r2SCAN meta-GGA gives K2CdSnS4 (I-42m, #121) (at 6 GPa) a lowest optical phonon frequency at Γ (imaginary shown as negative) of 72.70 cm^-1, a mean electronic dielectric constant ε∞ of 5.082, a static refractive index n(0) averaged over directions of 2.254 and an optical birefringence (extraordinary minus ordinary) of 0.272.
MACE-MPA-0+D3(BJ) (machine-learned potential) gives calcium metaplumbate (C2/m, #12) a lowest optical phonon frequency at Γ (imaginary shown as negative) of 82.99 cm^-1.
r2SCAN meta-GGA gives ordered In0.6Al0.4P0.4As0.6 (Imm2, #44) (+3% shear strain between [100] and [001]) a lowest optical phonon frequency at Γ (imaginary shown as negative) of 48.23 cm^-1.
HISS predicts that LuInSe2 (R3m) (+1% biaxial strain in the (0001) plane, other dimensions held) has a lowest optical phonon frequency at Γ (imaginary shown as negative) of 36.18 cm^-1.
PET-OMat-S (machine-learned potential) gives LaAg2Si2 (I4/mmm, #139) a lowest optical phonon frequency at Γ (imaginary shown as negative) of 92.57 cm^-1.
PET-OMat-S (machine-learned potential) predicts that ZrIr2Zn (P4/mmm) (+0.75% biaxial strain in the (110) plane) has a lowest optical phonon frequency at Γ (imaginary shown as negative) of 112.7 cm^-1.
vdW-DF2 gives Si3H12GaN (R3m) a lowest optical phonon frequency at Γ (imaginary shown as negative) of -109.5 cm^-1.
r2SCAN meta-GGA gives BaMgAl (I4/mmm, #139) (+1% uniaxial strain along [110]) a lowest optical phonon frequency at Γ (imaginary shown as negative) of 68.32 cm^-1.
DFT (PBEsol) gives Sc4IrZn3 (P4/mmm, #123) a lowest optical phonon frequency at Γ (imaginary shown as negative) of 52.26 cm^-1, a ρab (phonon-limited, 300 K) of 37.16 μΩ cm, a c-axis electron-phonon resistivity at room temperature of 36.79 μΩ cm, a λ of 0.394 and a mean free path of electrons at room temperature of 3.980 nm.
DFT (PBEsol) gives AuZn2Ge (P63/mmc, #194) a lowest optical phonon frequency at Γ (imaginary shown as negative) of -103.7 cm^-1.
DFT (PBEsol) gives ordered Ga0.8Al0.2Sb (I-4, #82) a lowest optical phonon frequency at Γ (imaginary shown as negative) of 66.02 cm^-1, an orientation-averaged phonon thermal conductivity at room temperature of 29.78 W m⁻¹ K⁻¹, a 300 K lattice thermal conductivity (LTC) transverse to the c axis of 29.63 W m⁻¹ K⁻¹, a c-axis component of the lattice thermal conductivity tensor at room temperature of 30.10 W m⁻¹ K⁻¹ and an average lattice thermal conductivity of the isotopically pure crystal at room temperature of 30.47 W m⁻¹ K⁻¹.
HSE06+D3 predicts that magnesium telluride (R-3m, #166) (-1% uniaxial strain along [11-20]) has a lowest optical phonon frequency at Γ (imaginary shown as negative) of 61.57 cm^-1.
DFT (PBEsol) gives GaAlS3 (Cc, #9) a lowest optical phonon frequency at Γ (imaginary shown as negative) of 72.76 cm^-1, a mean electronic dielectric constant ε∞ of 5.676 and a static refractive index n(0) averaged over directions of 2.382.
rVV10 predicts that MoTlOCl4 (C2, #5) (+1.5% biaxial strain in the (100) plane, other dimensions held) has a lowest optical phonon frequency at Γ (imaginary shown as negative) of 28.01 cm^-1.
r2SCAN meta-GGA gives ordered Cs0.8K0.2F (I4, #79) a lowest optical phonon frequency at Γ (imaginary shown as negative) of 18.14 cm^-1, a mean electronic dielectric constant ε∞ of 2.231, a static refractive index n(0) averaged over directions of 1.494 and an optical birefringence (extraordinary minus ordinary) of 0.001.
DFT (PBEsol) predicts that Na2TaBiO6 (R3, #146) (-0.8% biaxial strain in the (10-10) plane) has a lowest optical phonon frequency at Γ (imaginary shown as negative) of 32.56 cm^-1, a mean electronic dielectric constant ε∞ of 5.858 and a static refractive index n(0) averaged over directions of 2.420.
rVV10 gives AgYTe2 (R3m) a lowest optical phonon frequency at Γ (imaginary shown as negative) of 22.92 cm^-1.
As measured, unstrained Li2O (Fm-3m) has an electronic permittivity of 2.68 (infrared reflectivity). As measured, unstrained Li2O (cubic, Fm-3m) has a refractive index of 1.644 (at 589 nm, 298 K). r2SCAN+D3(BJ)-ATM predicts that Li2O (Pnma) (+1.2% biaxial strain in the (001) plane) has a lowest optical phonon frequency at Γ (imaginary shown as negative) of 166.2 cm^-1, a mean electronic dielectric constant ε∞ of 2.866 and a static refractive index n(0) averaged over directions of 1.693.
HSE06 hybrid DFT predicts that Au3AgZn4 (R-3m, #166) (at 20 GPa) has a lowest optical phonon frequency at Γ (imaginary shown as negative) of 64.51 cm^-1.
DFT (PBEsol) gives Zr4InGeN2 (P-6m2, #187) a lowest optical phonon frequency at Γ (imaginary shown as negative) of 72.77 cm^-1, a ρab (phonon-limited, 300 K) of 26.66 μΩ cm, a c-axis electron-phonon resistivity at room temperature of 60.65 μΩ cm, a λ of 0.499 and a mean free path of electrons at room temperature of 5.313 nm.
DFT (PBEsol) gives KAuSe2O8 (P-1) (on the lattice of RbAuSe2O8) a lowest optical phonon frequency at Γ (imaginary shown as negative) of 27.22 cm^-1, a mean electronic dielectric constant ε∞ of 3.263 and a static refractive index n(0) averaged over directions of 1.806.
r2SCAN meta-GGA gives ordered In0.5Ga0.5P0.75Sb0.25 (R3m, #160) a lowest optical phonon frequency at Γ (imaginary shown as negative) of 43.69 cm^-1.
r2SCAN meta-GGA predicts that Mg2V2O7 (C2/m) has a lowest optical phonon frequency at Γ (imaginary shown as negative) of 74.41 cm^-1, a mean electronic dielectric constant ε∞ of 4.058 and a static refractive index n(0) averaged over directions of 2.014.
DFT (PBEsol) predicts that ZrRh2Cu (P4/mmm, #123) has a lowest optical phonon frequency at Γ (imaginary shown as negative) of 145.7 cm^-1.